- V3MoCu4Al4 [I4mm]: DFT (r2SCAN) electronic DOS in a window of about ±0.4 eV centered on the Fermi energy 0.459 states/eV per atom, frequency of the highest optical mode at Γ in the computed cell 333.9 1/cm, mixing enthalpy with respect to P4/nmm VCuAl and P4/nmm MoCuAl -5.803 meV atom⁻¹
- SrNbNO2 [P4mm]: PET-OMAD-S (machine-learned potential) frequency of the lowest Γ-point optical mode (negative values denote imaginary frequencies) 131.4 1/cm
- V4CN3 [P2/m]: BEEF-vdW formation energy per atom -0.83 eV atom⁻¹
- rock-salt CaTe [Fm-3m], at 1.5 GPa: WC (remark: doubtful: it includes the strain energy of another functional's geometry) H − H(NiAs-type) -48.41 meV atom⁻¹
- Ca2Co3Au [R-3m]: hybrid DFT (HSE06) calculated VBM–CBM gap 0.00 eV
- AgZn2AlO4 [I-42m]: DFT-PBEsol frequency of the lowest Γ-point optical mode (negative values denote imaginary frequencies) 60.16 1/cm
- NbPt2 [Immm], -0.8% biaxial strain in the (001) plane: hybrid DFT (HSE06) average volume per atom 15.5 Å^3/atom [experiment: unstrained NbPt2 (Immm): volume = 15.60 Å³/atom (diffraction)]
- K2ThI5Br [Cm]: HSE06+D3(BJ) (remark: doubtful: the cell and its end members may not have kept one structure) mixing enthalpy with respect to P-31m K2ThI6 and P-31m K2ThBr6 0.947 meV atom⁻¹